vdW-DF-cx run on calcium tungsten oxide in I41/a finished: formation enthalpy = -2.75 eV per atom; vs observed: formation enthalpy -392.5 kcal/mol (298 K)
r²SCANh run on ZrIr in Pm-3m finished: volume per atom = 17.8 Å³ per atom; vs observed: volume 18.26 Å³/atom (diffraction)
vdW-DF2 run on NiAs-type PtSn finished: volume per atom = 23.3 Å³ per atom; vs observed: volume 19.81 Å³/atom (diffraction)
r²SCAN+D4 run on orthorhombic bixbyite manganese sesquioxide finished: unit cell dimension a = 9.412 Å, unit-cell edge length b = 9.437 Å, cell parameter along the c axis = 9.307 Å; vs observed: a = 9.412, b = 9.418, c = 9.423 Å (diffraction, on the paper's own axes)
r²SCAN0 run on PbCl2-type ThS2 in Pnma finished: formation enthalpy = -2.45 eV per atom; vs observed: formation enthalpy -626.3 kJ/mol (298 K)
optB86b-vdW run on dioptase (CuSiO3·H2O) finished: theoretical energy band gap = 0.77 eV; vs observed: band gap 3.8 eV (rhombohedral dioptase, hexahydrate, powder, 300 K, UV-VIS reflectance)
G0W0 from r²SCAN+U with spin-orbit coupling run on trimanganese tetraoxide in I41/amd, structure optimized with r2SCAN+U finished: theoretical energy band gap = 2.58 eV
r²SCANh run on O11 Pr2 Te4 in C2/c (remark: 4f levels left out) finished: theoretical energy band gap = 4.63 eV